Simulation summary

Crystal & Symmetry & Case & Method & Remark & Result & lab value \\
\hline
AuGaSeTe & Cc & - & HSE & doubtful: the gap is so narrow that the bands may be crossed or inverted & calculated E_g 0.10 eV & - \\
AlAsGaSb & C2/m & - & r²SCAN & - & density of states within about 0.2 eV of the Fermi energy 0.320 states/eV per atom; average electron speed at the Fermi level 11.57 10⁵ m/s & - \\
Al₄CuIr₂Pt & Pm & +2% strain along the [100] axis, no transverse cell relaxation & GGA-PBE & - & density of states within about 0.2 eV of the Fermi energy 0.463 states/eV per atom; strain energy per atom 4.489 meV/atom; uniaxial stress (+ tensile, − compressive) 4.835 GPa & - \\
Sr2HfSnO6 & P4/mmm & - & SevenNet-0+D3(BJ) (machine-learned potential) & - & volume per atom 13.8 Å³/atom & - \\
cupric oxide & P6₃mc & - & WC & doubtful: it includes the strain energy of another functional's geometry & relative energy E_rel (reference: I4/mmm structure) 18.32 meV/atom & - \\
CsCdFeF6 & Imma & - & PBE+U & - & volume per atom 18.3 Å³/atom & - \\
Sc2InAl2N5 & R-3m & - & GGA-PBEsol & - & electron effective mass 0.40 m_e & - \\
InPS₄ & I4̄ & - & r²SCAN & - & electron effective mass 0.43 m_e & - \\
GeO₂Pb & Cm & at 4 GPa & rev-vdW-DF2 & - & volume per atom 15.8 Å³/atom & - \\
hexagonal PbPt & - & - & GGA-PBEsol & - & volume per atom 21.8 Å³/atom & volume = 21.49 Å³/atom (diffraction) \\
Ta2Nb2V3N7 & C2/m & - & GGA-PBEsol & - & formation energy -1.17 eV/atom & - \\
MoS₄Se₄W₃ & Pm & +1.5% strain along the [010] axis, no transverse cell relaxation & HSE06@PBE & - & calculated smallest direct gap 1.719 eV & - \\
MnFeNi6 & P4/mmm & - & MEAM (force field) & - & polycrystalline shear modulus in the Voigt-Reuss-Hill approximation 78.84 GPa; E_VRH 206.6 GPa; elastic constant C11 293.3 GPa; elastic constant C12 100.8 GPa; elastic constant C13 147.9 GPa; elastic constant C33 252.1 GPa & - \\
niobium & - & at 8 GPa & LAK & - & volume per atom 18.5 Å³/atom & Nb (Im-3m) at ambient pressure: volume = 18.07 Å³/atom (diffraction) \\
AlGa₂O₆Sc & P4/mmm & - & MACE-MPA-0 (machine-learned potential) & without LO-TO splitting & highest-frequency Γ mode without LO–TO splitting 756 1/cm & - \\
AlIn₂N₃ & P3̄m1 & using the AlSc₂N₃ cell parameters & DFT-LDA & without LO-TO splitting & highest-frequency Γ mode without LO–TO splitting 694 1/cm & - \\
GST124 & I4̄m2 & - & MACE-MPA-0 (machine-learned potential) & - & volume per atom 32.1 Å³/atom & - \\
GeNi₃O₄ & Cm & - & r2SCAN+rVV10 & - & magnetic moment per atom 0.48 μB per atom & - \\
CGeSn₂ & Pmm2 & - & DFT-LDA & doubtful & density of states within about 0.2 eV of the Fermi energy 0.273 states/eV per atom; average electron speed at the Fermi level 8.208 10⁵ m/s & - \\
ClCu₂F & P4/mmm & - & DFT-LDA & - & density of states within about 0.2 eV of the Fermi energy 0.189 states/eV per atom; average electron speed at the Fermi level 1.905 10⁵ m/s & - \\
Ge3Si3N8 & Imm2 & - & PBE0@PBE & - & calculated E_g 3.97 eV & - \\
h-boron nitride & - & [112̄0] axis strained uniaxially by -2% & r²SCAN & doubtful & direction-averaged hole mass m_h (harmonic mean) 0.987 m_e & - \\
AgBr₆Cs₂Y & P4/mmm & P4/mmm-type order, 67% pairs of dissimilar atoms & vdW-DF & doubtful: it includes the strain energy of another functional's geometry & configurational energy (Fm3̄m ordering taken as zero) 21.36 meV/atom & - \\
Ga₅InN₆ & P3m1 & (0001) plane strained biaxially by -0.5% & GGA-PBE & - & electron effective mass 0.12 m_e & - \\